Computed values

W2MoO9 (Cmmm) | DFT-PBE | Debye temperature from elastic wave velocities: 592.7 K
As (arsenic) (Imma), pressurized to 2 GPa | optB88-vdW | DOS near EF (about ±0.4 eV): 0.123 states/eV per atom | ΔH relative to Cmce: -17.88 meV atom⁻¹
La4Mn3RuSi4 (Pmm2) | DFT-PBEsol | ρ_calc: 6.468 g cm⁻³ | avg. NN distance rNN: 2.603 Å | a-axis lattice constant: 4.067 Å | b: 8.100 Å | c lattice constant: 7.278 Å | mean distance d_avg of the 4 nearest atoms from the Ru site: 2.397 Å
Ti3NbSi2Ge2 (Pmmm), pressurized to 16 GPa | DFT-PBEsol | DOS near EF (about ±0.2 eV): 0.554 states/eV per atom
CoMo (Pm-3m), in the unit cell of WMo | optB88-vdW (remark: without LO-TO splitting) | maximum zone-center phonon frequency (no LO-TO splitting): 95 cm-1
GeS2 (germanium(IV) sulfide) (P42/nmc) | PBE+D3(BJ) | bulk modulus: 34 GPa [measured: GeS2 (amorphous): bulk modulus = 13.5 GPa]
oP10-chromium tetraboride | DFT-r2SCAN | a-axis lattice constant: 4.711 Å | b: 5.452 Å | c lattice constant: 2.848 Å | ρ_calc: 4.324 g cm⁻³ | avg. NN distance rNN: 1.788 Å [measured: a = 4.747, b = 5.48, c = 2.868 Å (single crystal, single-crystal X-ray diffraction, on the paper's own axes), density = 4.25 g/cm³ (theoretical density)]
Pb2SbBr (P3m1) | DFT-PBE (remark: without LO-TO splitting) | maximum zone-center phonon frequency (no LO-TO splitting): 116 cm-1
ordered Rb0.5K0.5CdF3 (Fm-3m) | DFT-PBE (remark: doubtful) | harmonic mean of the directional hole effective masses: 0.960 m_e
Ca4Fe7Ni2O17 (P1) | PBE+U | a-axis lattice constant: 6.027 Å | b: 6.029 Å | c lattice constant: 11.50 Å
MoMn3O8 (P2/m), (001)-plane biaxial strain: -2% | DFT-PBE | largest local spin magnetic moment μ_spin: 2.224 μ_B | energy relative to the unstrained structure: 7.490 meV atom⁻¹ | direction-averaged in-plane stress σip (positive for tension): -5.696 GPa
CdI2-type vanadium ditelluride | MS2 (remark: doubtful: it includes the strain energy of another functional's geometry) | ΔHf: -0.38 eV per atom
ordered W0.5Mo0.5 (Cmme) | EAM (force field) | bulk modulus: 290 GPa
Mn2Te3 (R-3) | DFT-PBEsol | net spin moment: 0.00 Bohr magnetons per atom
HfV2Au4Si4 (Immm) | DFT-PBE | a-axis lattice constant: 3.916 Å | b: 6.692 Å | c lattice constant: 14.00 Å
InNbSe2Te2 (P-6m2) | r2SCAN+D3(BJ) | volume per atom: 25.6 Å³ per atom
anatase-type zirconium dioxide | PET-OMAD-S+D3(BJ) (machine-learned potential) | minimum optical phonon frequency ω_min at the Γ point (imaginary modes negative): 115.0 cm-1
Sb4Se3Te3 (P-1), +2% biaxial strain in the (001) plane | HSEsol (remark: doubtful: the step to a band edge, which was taken from another method's bands, may not hold here) | computed E_gap: 0.00 eV [measured: unstrained Sb2Se1.5Te1.5 (alloy): optical gap = 0.09 eV (optical properties)]
B2 nickel monoaluminide, in the unit cell of IrAl | DFT-PBE | elastic stiffness coefficient c12: 73.74 GPa | elastic stiffness coefficient c44: 76.10 GPa | Poisson's ratio (Hill): 0.277 | longitudinal sound velocity vl (polycrystalline): 5.376 km s⁻¹ | vt (polycrystal): 2.987 km s⁻¹ | Debye temperature from elastic wave velocities: 414.1 K [measured: unstrained NiAl (B2, Pm-3m): C12 = 143.2 GPa; unstrained NiAl (Pm-3m): C44 = 116.8 GPa (single crystal), Poisson's ratio = 0.313 (298 K)]
MgYAuPb (F-43m), (001)-plane biaxial strain: +1% | DFT-PBE (remark: without LO-TO splitting) | maximum zone-center phonon frequency (no LO-TO splitting): 171 cm-1
high-temperature Na2Ti3Cl8 | DFT (LDA) | DOS near EF (about ±0.4 eV): 0.707 states/eV per atom | near-EF spin polarization: 69.15 % | largest local spin magnetic moment μ_spin: 1.556 μ_B
Pb3Ti2SnO9 (P4/mmm), pressurized to 6 GPa | DFT-r2SCAN | computed E_gap: 2.09 eV
FePtNi2 (R-3m) | SevenNet-l3i5 (machine-learned potential) | bulk modulus: 186 GPa
ZnIn2Se4 (zinc indium selenide) (I-4) | DFT-r2SCAN | ρ_calc: 5.276 g cm⁻³ | avg. NN distance rNN: 2.512 Å | a-axis lattice constant: 5.749 Å | c lattice constant: 11.64 Å | mean distance d_avg of the 4 nearest atoms from the Zn site: 2.474 Å [measured: density = 5.443 g/cm³ (tetragonal, calculated from measured lattice constants), a = 5.711, c = 11.42 Å (defect chalcopyrite, 298 K)]
WS2 (tungsten disulphide) (P63/mmc) | r2SCAN+D3(BJ) | volume per atom: 18.0 Å³ per atom [measured: volume = 17.68 Å³/atom (diffraction)]
HfVTi2O8 (Cmm2), (100)-plane biaxial strain: +1% | DFT-PBE | computed E_gap: 0.00 eV
4H-germanium, relaxed from P63/mmc | DFT-PBEsol | a-axis lattice constant: 4.017 Å | c lattice constant: 13.16 Å | ρ_calc: 5.248 g cm⁻³ | avg. NN distance rNN: 2.458 Å | minimum distance from Ge to any other atom: 2.455 Å [measured: a = 3.99, c = 13.107 Å (4-layer polytype, powder X-ray diffraction refinement); Ge (fcc, Fd-3m): density = 5.32 g/cm³ (293 K)]
InGaAlN3 (Cc), (100) in-plane biaxial strain of +2.4%, no out-of-plane cell relaxation | HSE06@PBE | computed E_gap: 2.49 eV
BaBrI (F-43m), pressurized to 2 GPa | MACE-MPA-0+D3(BJ) (machine-learned potential) (remark: without LO-TO splitting) | maximum zone-center phonon frequency (no LO-TO splitting): 103 cm-1
GeZrO4 (Cmmm) | GW (G0W0@LDA) | computed E_gap: 3.13 eV
ZrReSi (P-62m), pressurized to 3 GPa | PET-MAD-S 1.6 (machine-learned potential) | volume per atom: 15.8 Å³ per atom
HfSnSe4 (P-3m1), (0001)-plane biaxial strain: +0.8% | optB88-vdW | computed Eg (direct): 1.047 eV